Calculated properties

orthorhombic Al4CO4 (aluminium tetraoxycarbide) [Cmc2_1], +1% uniaxial strain along [001] / MACE-MPA-0 (machine-learned potential) / V/N: 12.6 Å^3/atom; vs experiment: unstrained Al4CO4 (Cmc21): volume = 12.46 Å³/atom (diffraction)
CsNa2Bi [R-3m] / r²SCAN / V/N: 41.1 Å^3/atom
Sn4Si9C [Cm], -0.8% uniaxial strain along [001] / PBEsol / V/N: 21.3 Å^3/atom
Lu2BiO2 [I4/mmm] / PBEsol / V/N: 18.7 Å^3/atom
rhombohedral InMoN2 [R-3m] / SCAN+rVV10 / V/N: 13.0 Å^3/atom
orthorhombic AuHgGa2 [Cmcm] / HSE06 / V/N: 19.8 Å^3/atom
orthorhombic Ti12CO3N2 [Cmm2] / PBEsol / V/N: 12.1 Å^3/atom
cubic CdAg3 [Pm-3m] / vdW-DF-cx / V/N: 17.6 Å^3/atom
trigonal ordered ZrS0.2Se1.8 [P3m1], -3% biaxial strain in the (0001) plane / HSE06+D3 / V/N: 24.4 Å^3/atom
orthorhombic LaNiO3 [Imma] / PBEsol / V/N: 10.9 Å^3/atom; vs experiment: LaNiO3 (R-3c): volume = 11.30 Å³/atom (diffraction)
tetragonal RhIn3 [P4_2/mnm] / r²SCAN / V/N: 22.3 Å^3/atom
monoclinic Cs2BaSn2Te4 [C2/m] / MACE-MPA-0+D3(BJ) (machine-learned potential) / V/N: 41.1 Å^3/atom
orthorhombic NiMo5 [Cmmm] / HSE06 / V/N: 14.8 Å^3/atom
In3AlN3P [P3m1] / PBEsol / V/N: 16.2 Å^3/atom
Ta3W2Mo [Cmmm], -0.5% biaxial strain in the (100) plane / PBEsol / V/N: 16.4 Å^3/atom
trigonal ScInPbCl6 [P312], +1.5% uniaxial strain along [0001] / r²SCAN / V/N: 32.0 Å^3/atom